DFT results

At the BLYP+D3 level, GaAl2Sb2As (I-4m2) shows a transverse acoustic velocity vT in polycrystalline form of 2.800 km s⁻¹ and a Debye temperature from elastic constants of 302.7 K.
At the EAM (force field) level, PdPt3 (Pm-3m) shows a transverse acoustic velocity vT in polycrystalline form of 1.824 km s⁻¹ and a Debye temperature from elastic constants of 249.6 K.
At the PET-OMAD-S (machine-learned potential) level, Ta2NbB6 (R-3m) shows a transverse acoustic velocity vT in polycrystalline form of 4.196 km s⁻¹ and a Debye temperature from elastic constants of 662.6 K.
According to PET-OMAD-S (machine-learned potential), CaPbTe2 (P4/mmm) has a transverse acoustic velocity vT in polycrystalline form of 1.841 km s⁻¹ and a Debye temperature from elastic constants of 191.2 K.
At the DFT (PBEsol) level, YTiN2 (P4/mmm) shows a transverse acoustic velocity vT in polycrystalline form of 5.184 km s⁻¹ and a Debye temperature from elastic constants of 748.5 K.
According to PET-OMAD-S (machine-learned potential), TaV (Pm-3m) has a transverse acoustic velocity vT in polycrystalline form of 1.412 km s⁻¹ and a Debye temperature from elastic constants of 192.4 K. In experiments on Ta0.5V0.5 (alloy, Im-3m), the Debye temperature is 273 K (calorimetric, low-temperature specific heat).
At the PET-OMAD-S (machine-learned potential) level, ZrScRu2 (P4/mmm) shows a transverse acoustic velocity vT in polycrystalline form of 2.875 km s⁻¹ and a Debye temperature from elastic constants of 377.6 K.
According to DFT-LDA, InB3P4 (I-42m) has a transverse acoustic velocity vT in polycrystalline form of 4.952 km s⁻¹ and a Debye temperature from elastic constants of 675.7 K.
According to DFT (PBEsol), BaSrTe2 (P4/mmm) has a transverse acoustic velocity vT in polycrystalline form of 1.954 km s⁻¹ and a Debye temperature from elastic constants of 190.3 K.
At the PET-OMAD-S (machine-learned potential) level, In3BN4 (P-43m) shows a transverse acoustic velocity vT in polycrystalline form of 3.528 km s⁻¹ and a Debye temperature from elastic constants of 505.7 K.
According to DFT (PBEsol), rutile GeO2 (P42/mnm) (+1.5% biaxial strain in the (001) plane) has a transverse acoustic velocity vT in polycrystalline form of 4.557 km s⁻¹ and a Debye temperature from elastic constants of 707.0 K. As measured, unstrained GeO2 (rutile, P42/mnm) has a transverse speed of sound of 4.902 km/s (293 K, Hill average of single-crystal elastic constants, ultrasonic pulse) and a Debye temperature of 773.3 K (293 K, from elastic constants, Hill average of single-crystal elastic constants, ultrasonic pulse).
At the DFT (PBEsol) level, GeSi3 (Fmm2) (uniaxially strained by +2% along [100]) shows a transverse acoustic velocity vT in polycrystalline form of 3.671 km s⁻¹ and a Debye temperature from elastic constants of 434.1 K.
According to DFT-LDA, La4AsP3 (Pm-3m) has a transverse acoustic velocity vT in polycrystalline form of 2.871 km s⁻¹ and a Debye temperature from elastic constants of 318.1 K.
At the PET-OMAD-S (machine-learned potential) level, HfTiN2 (P4/mmm) shows a transverse acoustic velocity vT in polycrystalline form of 3.962 km s⁻¹ and a Debye temperature from elastic constants of 599.6 K.
At the DFT (PBE) level, RbKCl2 (P4/mmm) shows a transverse acoustic velocity vT in polycrystalline form of 1.903 km s⁻¹ and a Debye temperature from elastic constants of 192.8 K. In experiments on K0.5Rb0.5Cl (alloy, rock salt, Fm-3m), the transverse speed of sound is 1.851 km/s (300 K, Hill average from single-crystal constants, resonance) and the Debye temperature is 191 K (300 K, from elastic constants, Hill average from single-crystal constants, resonance).
At the PET-OMAD-S (machine-learned potential) level, Y3ScSb4 (Pm-3m) shows a transverse acoustic velocity vT in polycrystalline form of 2.396 km s⁻¹ and a Debye temperature from elastic constants of 262.2 K.